DFT results

| Formula | Symmetry | Case | Functional | Remark | Result | expt. |
|---|---|---|---|---|---|---|
| AlB₇N₈ | Cmm2 | -1% [100] uniaxial strain | PBE+D3(BJ) | - | longest center-to-vertex distance in the Al coordination polyhedron 1.697 Å; ⟨ε⊥⟩ 0.143 % | - |
| tin fluoride SnF₄ | I4/mmm | 2 GPa | PET-OMat-S+D3(BJ) (machine-learned potential) | - | atomic volume 13 Å^3/atom | SnF4 (I4/mmm) at ambient pressure: volume 13.01 Å³/atom (diffraction) |
| ordered CoGe₀.₂₅Si₀.₇₅ | R3 | 4 GPa | SevenNet-0 (machine-learned potential) | - | minimum optical phonon frequency ω_min at the Γ point (imaginary modes negative) 155.2 1/cm | - |
| ordered Zr₀.₇₅Ti₀.₂₅Zn₂ | R3m | +1.5% [0001] uniaxial strain | DFT-PBEsol | - | density of electronic states g(E) within roughly 0.4 eV on either side of the Fermi level 0.994 states/eV per atom; strain energy 1.291 meV per atom; uniaxial normal stress (compression negative) 2.283 GPa | - |
| zirconium tungsten silicide Zr₄WSi₅ | R3̄m | - | PET-MAD-S 1.6 (machine-learned potential) | - | Voigt–Reuss–Hill shear modulus 36.05 GPa; Hill-averaged Young's modulus 99.07 GPa; elastic constant C11 191.0 GPa; elastic constant C12 97.29 GPa; elastic constant C13 113.8 GPa; elastic constant C33 151.6 GPa | - |
| barium scandium tantalum oxide Ba₂ScTaO₆ | P4/mmm | - | SevenNet-l3i5 (machine-learned potential) | - | elastic constant C44 82.81 GPa | - |
| strontium chromium tungsten oxide Sr₂CrWO₆ | Fm3̄m | - | DFT-PBE | - | density of electronic states g(E) within roughly 0.2 eV on either side of the Fermi level 0.149 states/eV per atom; spin polarization P close to the Fermi level -100 %; max. atomic spin moment ms 2.265 μB | - |
| aluminum nitride AlN | Fm3̄m | - | r2SCAN+D3(BJ) | - | atomic volume 8 Å^3/atom | AlN (P63mc): volume 10.43 Å³/atom (diffraction) |
| gold germanide Au₃Ge | Fm3̄m | 15 GPa | rVV10 | - | density of electronic states g(E) within roughly 0.2 eV on either side of the Fermi level 0.171 states/eV per atom; mean Fermi velocity ⟨vF⟩ 12.45 10⁵ m/s | - |
| LuScTi2O7 | C2/m | - | SCAN | doubtful: it includes the strain energy of another functional's geometry | configurational energy (C2 ordering taken as zero) -2.199 meV per atom | - |
| cesium lutetium manganese oxide CsLuMn₂O₆ | P6̄m2 | - | DFT-PBEsol | - | magnetization M 0.6 Bohr magnetons per atom | - |
| Co-Ir-Al compound CoIrAl₂ | Fm3̄m | - | DFT-PBEsol | - | density of electronic states g(E) within roughly 0.2 eV on either side of the Fermi level 0.391 states/eV per atom; mean Fermi velocity ⟨vF⟩ 3.493 10⁵ m/s | - |